TlCuSe (P4/nmm): theory against experiment

Formation energy. Calculations give -0.351 eV/atom with HSE06 hybrid DFT, -0.192 eV/atom with rVV10, -0.249 eV/atom with BEEF-vdW, -0.331 eV/atom with HSEsol, -0.225 eV/atom with vdW-DF3-opt2, -0.232 eV/atom with DFT (PBE), -0.226 eV/atom with rev-vdW-DF2, -0.288 eV/atom with r²SCAN+rVV10, -0.299 eV/atom with r2SCAN meta-GGA and -0.182 eV/atom with DFT-LDA. In the lab it is -81.37 kJ/mol, or -0.2811 eV/atom (formation enthalpy, 298 K, EMF) and -80.5 kJ/mol, or -0.278 eV/atom (formation enthalpy, 298 K, EMF).

Lattice thermal conductivity at 300 K. Calculations give 0 W/(m K) with Slack's formula on r²SCAN's elastic constants. Measurements give 0.44 W/(m K) (thermal conductivity, polycrystal, 295 K, laser flash with Dulong-Petit heat capacity) and 0.7 W/(m K) (thermal conductivity, polycrystal, 295 K, laser flash with Dulong-Petit heat capacity).

Lattice constant c. Calculations give 8.308 Å with r²SCAN+rVV10. Measurements give 8.195 Å (X-ray diffraction).

Lattice constant a. Calculations give 4.021 Å with r²SCAN+rVV10. In the lab it is 4.087 Å (X-ray diffraction).